Calculated properties

Within PET-MAD-S 1.6 (machine-learned potential), rhombohedral MgZnO2 [R3m, #160] (at 8 GPa) is found to have a mean atomic volume of 11.2 Å^3/atom. Within LDA, MgHfO3 [P4mm] (remark: doubtful) is found to have a harmonic average of the effective mass of holes over crystal directions of 1.642 m₀. trigonal WNbS2Se2 [P3m1, #156] was studied in GFN1-xTB (tight binding) (remark: doubtful: it relaxed to a cell whose proportions differ from the given one's by over 8%), where its DOS within ~0.2 eV of EF equals 0.767 states/eV per atom, its Hill-averaged shear modulus GH equals 21.88 GPa, its Hill-averaged Young's modulus equals 58.09 GPa, its elastic tensor component C11 equals 138.5 GPa, its elastic tensor component C12 equals 34.14 GPa and its elastic tensor component C13 equals 14.83 GPa. Within WC, cubic CdTe is found to have an average electron effective mass of 0.05 m₀. Experiment gives it an electron mass of 0.096 m_e.